vdW-DF-cx gives antifluorite dipotassium monoxide a lattice parameter along the a axis of 6.363 Å. When K2O (Fm-3m) is measured, a = 6.449 Å (antifluorite).

DFT (PBE) predicts that tetragonal spinel LiZnNbO4 in P4322 has a lattice parameter along the a axis of 6.136 Å and a c-axis lattice parameter of 8.464 Å. When it is measured, a = 6.079, c = 8.401 Å (spinel-type, tetragonal, powder).

DFT (PBEsol) gives CsHoZnTe3 in Cmcm a lattice parameter along the a axis of 4.331 Å, a b of 16.781 Å and a c-axis lattice parameter of 11.454 Å. As measured, CsHoZnTe3 (Cmcm) has a = 4.376, b = 16.721, c = 11.582 Å (153 K, X-ray diffraction, on the paper's own axes).

BLYP predicts that NaInSe2 in R-3m has a lattice parameter along the a axis of 4.129 Å and a c-axis lattice parameter of 21.459 Å. When it is measured, a = 3.972, c = 20.89 Å (CsCl2I type).

optB86b-vdW predicts that CeCoIn5 in P4/mmm has a lattice parameter along the a axis of 4.594 Å and a c-axis lattice parameter of 7.492 Å. As measured, it has a = 4.613, c = 7.551 Å (time-of-flight neutron powder diffraction).

vdW-DF3-opt2 gives AlOCl in Pmmn a lattice parameter along the a axis of 3.156 Å, a b of 3.632 Å and a c-axis lattice parameter of 7.766 Å. Experimentally, AlOCl (Pmmn) has a = 3.61, b = 3.62, c = 7.67 Å (diffraction, on the paper's own axes).

HSE06+D3 predicts that orthophosphoric acid in P21/c has a lattice parameter along the a axis of 5.751 Å, a b of 4.761 Å, a c-axis lattice parameter of 11.566 Å and a unit cell parameter beta of 95.42 deg.

SCAN predicts that Mg7Si4O14(OH)2 in C2 has a lattice parameter along the a axis of 10.149 Å, a b of 11.556 Å, a c-axis lattice parameter of 5.648 Å and a unit cell parameter beta of 126.38 deg.

rVV10 gives Pr3Ga3Ge2O10S3 in P-62c a lattice parameter along the a axis of 10.214 Å and a c-axis lattice parameter of 7.476 Å.

DFT-LDA gives BeAlSiO4(OH) in P21/c a lattice parameter along the a axis of 4.584 Å, a b of 14.193 Å, a c-axis lattice parameter of 4.743 Å and a unit cell parameter beta of 100.15 deg. When it is measured, c = 4.633 Å (euclase, monoclinic, single crystal, 300 K, P21/a setting, single-crystal XRD, on the paper's own axes).

r2SCANh gives MnP-type nickel monosilicide in Pnma a lattice parameter along the a axis of 5.082 Å, a b of 3.347 Å and a c-axis lattice parameter of 5.524 Å. Experimentally, NiSi (Pnma) has a = 5.18, b = 3.34, c = 5.62 Å (diffraction, on the paper's own axes).

revPBE gives mixed-valence perovskite CsAuI3 a lattice parameter along the a axis of 8.849 Å and a c-axis lattice parameter of 13.215 Å. Experimentally, it has a = 8.285, c = 12.085 Å (tetragonal distorted perovskite, single crystal, 298 K, single-crystal X-ray diffraction).

r2SCAN+D3 predicts that chalcopyrite AgFeSe2 has a lattice parameter along the a axis of 5.894 Å and a c-axis lattice parameter of 10.844 Å.

r2SCAN+D4 predicts that Rb3Sb2Br9 in P-3m1 has a lattice parameter along the a axis of 7.815 Å and a c-axis lattice parameter of 9.671 Å. As measured, Rb3Sb2Br9 (P-3m1) has a = 7.939, c = 9.718 Å (diffraction).

rev-vdW-DF2 predicts that thiospinel CuV2S4 has a lattice parameter along the a axis of 9.778 Å. Measurements on it find a = 9.824 Å (spinel).

r2SCAN meta-GGA predicts that karrooite (MgTi2O5) in Cmcm has a lattice parameter along the a axis of 3.728 Å, a b of 9.724 Å and a c-axis lattice parameter of 10.015 Å. Experiment gives it a = 3.745, b = 9.749, c = 9.991 Å (powder XRD, on the paper's own axes).

HSEsol predicts that monoclinic digallium trisulfide has a lattice parameter along the a axis of 11.133 Å, a b of 6.398 Å, a c-axis lattice parameter of 6.994 Å and a unit cell parameter beta of 121.11 deg. In experiments on it, a = 11.127, b = 6.412, c = 7.038 Å (monoclinic alpha'-Ga2S3, 300 K, powder XRD, on the paper's own axes).

r2SCAN+D3 predicts that UO2 in Fm-3m has a lattice parameter along the a axis of 5.455 Å. Experiment gives it a = 5.468 Å (powder, X-ray diffraction).

optB88-vdW gives Zr2Co in I4/mcm a lattice parameter along the a axis of 6.297 Å and a c-axis lattice parameter of 5.510 Å. In the lab, it shows a = 6.36, c = 5.514 Å (303 K, powder XRD).

vdW-DF2 gives hexagonal PtPb a lattice parameter along the a axis of 4.603 Å and a c-axis lattice parameter of 5.781 Å. As measured, PtPb (P63/mmc) has a = 4.26, c = 5.47 Å (diffraction).

vdW-DF-cx gives C15 NdPt2 a lattice parameter along the a axis of 7.710 Å. Measurements on it find a = 7.694 Å (diffraction).

DFT-LDA gives orthorhombic alpha-cuprous thiocyanate a lattice parameter along the a axis of 6.375 Å, a b of 10.833 Å and a c-axis lattice parameter of 6.967 Å. Measurements on it find a = 6.662, b = 10.994, c = 7.224 Å (diffraction, on the paper's own axes).

HSE06+D3 predicts that SnP2S6 in R3 has a lattice parameter along the a axis of 5.934 Å and a c-axis lattice parameter of 19.024 Å. Experimentally, it has a = 5.999, c = 19.424 Å (layered rhombohedral R3, hexagonal setting).

B3LYP gives B33 HfPt in Cmcm a lattice parameter along the a axis of 3.406 Å, a b of 10.499 Å and a c-axis lattice parameter of 4.323 Å.